AgLiCs2F4 (space group I-4) by HSE06 => calculated VBM–CBM gap 4.68 eV
K2BaZn2Se4 (space group C2/m) by HSE06 => calculated VBM–CBM gap 2.53 eV
(NH4)2NaFeF6 (space group Fm-3m) by GW (G0W0 from r²SCAN) => calculated VBM–CBM gap 6.64 eV
U3NaRb3Se8 (space group C2/m) by HSE06 => calculated VBM–CBM gap 2.23 eV
CdCaLi2Cl6 (space group R3) by HSE06 => calculated VBM–CBM gap 5.73 eV
C18H16N4Pt (space group C2/c) by HSE06 => calculated VBM–CBM gap 3.66 eV
URbBS4 (space group P21/m) by r2SCAN => calculated VBM–CBM gap 0.66 eV
Cd3K2O4 (space group C2/c) by HSE06 => calculated VBM–CBM gap 2.09 eV
PdSn(BO3)2 (space group P-1) by HSE06 => calculated VBM–CBM gap 3.08 eV
Rb2TlErF6 (space group P21/c) by r2SCAN (remark: 4f levels left out) => calculated VBM–CBM gap 5.60 eV
TiLi3F8 (space group Cmcm) by HSE06 => calculated VBM–CBM gap 3.90 eV
SnCuY (space group P4/nmm) by HSE06 => calculated VBM–CBM gap 0.00 eV
YAgOS (space group R-3m) by r2SCAN => calculated VBM–CBM gap 1.40 eV
C11H11F3O4 (space group C2) by HSE06 => calculated VBM–CBM gap 4.97 eV
MoNaP2O7 (space group P21/c) by HSE06 => calculated VBM–CBM gap 4.07 eV
TaNa2KO4 (space group I-42m) by HSE06 => calculated VBM–CBM gap 5.67 eV
Mo2DyCsO8 (space group P2/c) by HSE06 (remark: 4f levels left out) => calculated VBM–CBM gap 5.01 eV
HfPaAcS6 (space group P-31c) by r²SCAN+rVV10 => calculated VBM–CBM gap 2.19 eV
ZnCuSc (space group P-6m2) by r2SCAN => calculated VBM–CBM gap 0.00 eV
MnNiBa2ClF7 (space group P21/m) by HSE06 => calculated VBM–CBM gap 4.71 eV
BaIn2O4 (space group P21/m) by HSE06 => calculated VBM–CBM gap 3.70 eV [observed: BaIn2O4 (monoclinic, P21/c): band gap 2.8 eV (powder, diffuse reflectance)]
SnMgGeO5 (space group C2/c) by HSE06 => calculated VBM–CBM gap 3.97 eV
TiFe2Sr3O9 (space group P-3m1) by HSE06 => calculated VBM–CBM gap 0.00 eV
NbMgF6 (space group C2/m) by HSE06 => calculated VBM–CBM gap 2.34 eV
Au2Ni3Sr (space group P6/mmm) by HSE06 => calculated VBM–CBM gap 0.00 eV
MnBaC (space group P4/nmm) by HSE06 => calculated VBM–CBM gap 0.00 eV
ScYS2 (space group R-3m) by HSE06 => calculated VBM–CBM gap 0.00 eV
CaZrTi2O7 (space group C2/c) by r2SCAN => calculated VBM–CBM gap 3.40 eV
C6H6ClNO2 (space group P21/c) by r²SCAN+rVV10 => calculated VBM–CBM gap 2.79 eV
Li8P2Se (space group Immm) by HSE06 => calculated VBM–CBM gap 2.18 eV
Cd5(AsO4)3Cl (space group P63/m) by HSE06 => calculated VBM–CBM gap 2.92 eV
TiI2Cl (space group Cmcm) by HSE06 => calculated VBM–CBM gap 2.21 eV